According to PET-MAD-S 1.6 (machine-learned potential), ordered Ge₀.₂₅Si₀.₇₅O₂ [#65] has a volume of 8.2 Å³/atom.
According to r2SCAN, Ga₂AlPAs₂ [#156] (biaxially strained by +1.5% in the (112̄0) plane, cell otherwise fixed) has a calculated band gap of 1.28 eV.
According to PBEsol, ordered Hf₀.₅Zr₀.₅O₂ [#88] has a volume of 11.0 Å³/atom.
According to PBEsol, Os₂GaP [#4] has a formation energy of -0.12 eV/atom.
According to CHGNet 0.3.0 (machine-learned potential), TlSe-type TlInTe₂ ((110) plane strained biaxially by -1%) has an energy relative to the unstrained cell of 0.290 meV/atom and a mean in-plane stress, positive in tension of -0.124 GPa.
According to MACE-MPA-0 (machine-learned potential), Ta₂S₅ [#65] has a lowest optical phonon at the zone centre (negative if imaginary) of -116.5 cm⁻¹.
According to r²SCAN+D3(BJ), alpha-AsS has a volume of 24.9 Å³/atom. In the lab, it shows a volume of 24.97 Å³/atom (293 K, diffraction).
At the mBJ level, Pb₂SnS₂Te [#71] ((001) plane strained biaxially by -4.5%) shows a calculated band gap of 0.00 eV.
At the PET-OMat-S (machine-learned potential) level, Ti₂Ni₂AlSb [#160] (biaxially strained by +1.6% in the (0001) plane, cell otherwise fixed) shows an energy relative to the unstrained cell of 7.073 meV/atom and a mean in-plane stress, positive in tension of 4.211 GPa.
According to RPBE, Mg₂SiO₄ [#164] (remark: doubtful: it includes the strain energy of another functional's geometry) has an energy relative to the I4/mmm structure of -75.26 meV/atom.
At the TPSS level, ordered Mg₀.₂₅Cd₀.₂₅Zn₀.₅O [#156] shows a hole mass (harmonic mean over directions) of 0.531 m_e.
At the GLLB-SC level, orthorhombic perovskite BaPbO₃ (uniaxial [100] strain of +1%, laterally clamped) shows a calculated band gap of 0.44 eV.
According to PBEsol, β-Si₃N₄ ((101̄0) plane strained biaxially by -0.5%) has a mean electron effective mass of 0.50 m_e. Experiment gives Si3N4 (amorphous) an electron mass of 0.5 m_e (film, approximate value).
At the RPBE level, LiRhPtBi [F-43m] (remark: doubtful: it includes the strain energy of another functional's geometry) shows a formation energy of -0.20 eV/atom.
According to PBE, TlGaSe₂ [#23] (under uniaxial strain of +1% in the [010] direction) has a longest distance from Ga to its first shell of neighbours of 4.080 Å and a mean transverse strain of -0.304 %.
At the PBEsol level, Hf3TiO8 [P-4m2] shows a formation energy of -3.36 eV/atom.
According to PET-OMat-S (machine-learned potential), ordered In₀.₅Al₀.₅N [#8] has a volume of 13.2 Å³/atom.
According to LDA, Co₅Pt₃SiGe₃ [#156] has a density of states within about 0.4 eV of the Fermi level of 0.820 states/eV per atom, a spin polarisation near the Fermi level of -11.77 % and a largest spin moment on one atom of 0.512 μB.
According to PBE, Sr₂TiRuO₆ [#123] ((001) plane strained biaxially by +1.5%) has a lattice constant a of 5.694 Å, a lattice constant c of 3.856 Å, a density of 5.580 g/cm³, a mean distance to the nearest neighbour of 2.126 Å, a shortest distance from O to its first shell of neighbours of 1.928 Å and a longest distance from O to its first shell of neighbours of 2.032 Å.
According to PBEsol, LiZnPS₄ [#82] ((001) plane strained biaxially by -3%) has a lowest optical phonon at the zone centre (negative if imaginary) of 81.77 cm⁻¹, a mean electronic relative permittivity of 5.127, a long-wavelength refractive index (mean over directions) of 2.264 and a birefringence (extraordinary less ordinary index) of 0.051.
At the PET-OMat-S (machine-learned potential) level, RuCoNiSi₆ [#156] (under uniaxial strain of +2% in the [112̄0] direction) shows an energy relative to the unstrained cell of 1.691 meV/atom and a uniaxial stress, positive in tension of 2.104 GPa.
At the PBEsol level, GePbCSn [P3m1] (+1.5% biaxial strain in the (0001) plane) (remark: doubtful) shows a density of states within about 0.2 eV of the Fermi level of 0.239 states/eV per atom and a mean Fermi velocity of 3.664 10⁵ m/s.
At the PBE0@PBE level, WMoS3Se [P3m1] (at 1 GPa) shows a calculated smallest direct gap of 2.985 eV.
At the PBE level, CoAl [#166] (spin polarization neglected) (remark: doubtful: it includes the strain energy of another functional's geometry) shows an energy relative to the ferromagnetic start of 22.66 meV per Co atom.
At the r²SCAN+SOC level, SnSi₂O₆ [#21] shows a calculated smallest direct gap of 3.785 eV.
At the EAM (force field) level, AgCoAl₂ [#160] shows a bulk modulus of 114 GPa.
According to HSE06@PBE, ordered Ge₀.₁₂₅Si₀.₈₇₅C [#6] has a calculated band gap of 2.95 eV.
At the PBEsol level, a sheet of W2SeTe3 (+0.75% biaxial strain in its plane) (remark: doubtful) shows an electron affinity of 4.49 eV.
At the PBE level, Ag₁₁CuSn₄ [#6] (biaxially strained by -3% in the (001) plane, cell otherwise fixed) (remark: doubtful: the k-mesh, or the interpolation on it, may be too coarse) shows a density of states within about 0.4 eV of the Fermi level of 0.250 states/eV per atom.
At the PBE level, ordered Sc₀.₄In₀.₂Al₀.₄N [#44] (Imm2 atomic arrangement with 68% mixed pairs) shows a calculated band gap of 1.25 eV.
According to PBEsol, ScHf₂TaO₈ [#82] ((001) plane strained biaxially by +2%) has a static dielectric constant of 76.6.
At the PBEsol level, BaSnTi2O6 [Pmm2] (remark: without LO-TO splitting) shows a highest zone-center phonon frequency of 698 cm-1.